At the DFT (PBEsol) level, the (11-22) surface of Hf5Si3N [P63/mcm] shows a vacuum work function of 3.83 eV.
At the r2SCAN meta-GGA level, B2 OsSi(100) surface shows a surface formation energy of 2.01 J/m^2.
At the RPBE level, Hf8C5 [R-3m] (remark: +0.35 eV on another face) shows a RPBE ΔE_ads(*C) of -0.40 eV.
At the r2SCAN meta-GGA level, GdPd2Al3 [P6/mmm] shows a mean E_vac for a set of vacancies of 1.72 eV.
At the r2SCAN+rVV10 level, Nb3SiTe6 [Pnma] (remark: the magnetic order is undecided) shows a magnetization M of 0.04 μ_B/atom.
According to r2SCAN meta-GGA, Er3Au4Al4 [Immm] (remark: 4f moments left out) has a magnetization M of 0.00 μ_B/atom.
At the r2SCAN meta-GGA level, B20 MnGe shows a maximum atomic magnetic moment μ_max of 3.19 Bohr magnetons, a μ_0M_s of 0.00 T, a modulus of the electron spin polarization P(EF) of 0.00 % and an energy of the lowest non-ferromagnetic order relative to the ferromagnetic state of -19 meV per magnetic atom. Experiment gives it an ordered moment of 1.81 μB (B20, for Mn, neutron powder diffraction) and a saturation moment per atom of 1 μB (cubic B20 (FeSi type), ceramic, high-field magnetisation).
At the r2SCAN meta-GGA level, Sc4GeTe3 [Cmmm] shows a shear modulus μ of 43 GPa and an elastic modulus of 106 GPa.
At the HSE06 hybrid DFT level, CuTaO3 [C2/m] shows a calculated band gap of 2.88 eV. Experimentally, CuTaO3 (R-3c) has a band gap of 2.23 eV (powder, diffuse reflectance).
At the HSE06 hybrid DFT level, FeIn31Te16S32 [Cm] shows a calculated band gap of 2.06 eV.
At the r2SCAN+rVV10 level, RbLiZn2O3 [P4_2/mnm] shows an enthalpy of formation of -1.72 eV/atom.
At the DFT (PBEsol) level, β-Ta(001) surface [P4_2/mnm] shows a vacuum work function of 4.07 eV. Measurements on Ta (Im-3m) find a work function of 4.15 eV (single crystal, (001) face).
At the r2SCAN meta-GGA level, Zn15OsO16 [P1] shows a shear modulus μ of 40 GPa and an elastic modulus of 109 GPa.
At the r2SCAN meta-GGA level, CaCu6Si2 [P4/mmm] shows a B0 of 118 GPa.
According to r2SCAN meta-GGA, ZrTa2N(001) surface [P4/nmm] (remark: on (001), N next to Zr, H to N and Zr) has a r2SCAN NH3* dissociation barrier of 0.72 eV and an energy of the NH3 dissociation transition state with the r2SCAN functional of -0.077 eV.
According to r2SCAN meta-GGA, RuSi31B16P16 [C2] has a shear modulus μ of 103 GPa and an elastic modulus of 244 GPa.
At the r2SCAN meta-GGA level, Li2La2Co15 [R-3m] shows a volume per atom of 13.4 Å³/atom.
At the r2SCAN meta-GGA level, rutile GeO2 shows a high-frequency dielectric constant ε∞ (r2SCAN) of 3.99. In the lab, it shows an electronic permittivity of 4.4 (along c).
At the r2SCAN meta-GGA level, CaCdO2 [P4/mmm] shows a magnetization M of 0.00 μ_B/atom.
According to r2SCAN+rVV10, a neutral vacancy on the Al sublattice in Sr3AlSb3 [Cmce] has a change in net magnetic moment per vacancy of 0.89 Bohr magnetons.
At the r2SCAN meta-GGA level, Ba3Bi2O8 [R-3m] shows a B0 of 67 GPa.
At the revTPSS level, a Fe interstitial in Nb5N6 [P6_3/mcm] shows a Fe–host binding energy for a single guest atom of -1.54 eV, a ΔV on adding one Fe atom of 3.9 Å³ and a Δμ_tot of the cell upon incorporation of a single Fe atom of 3.18 Bohr magnetons.
At the r2SCAN meta-GGA level, sigma-phase Nb2Os shows a mean E_vac for a set of vacancies of 2.91 eV.
According to the study of adsorption in the RPA (on RPBE's orbitals and structures), the (111) surface of Rh2Ge [Fm-3m] (sites: 2) has a RPA energy of atop CO relative to its most stable non-atop site of -0.38 eV.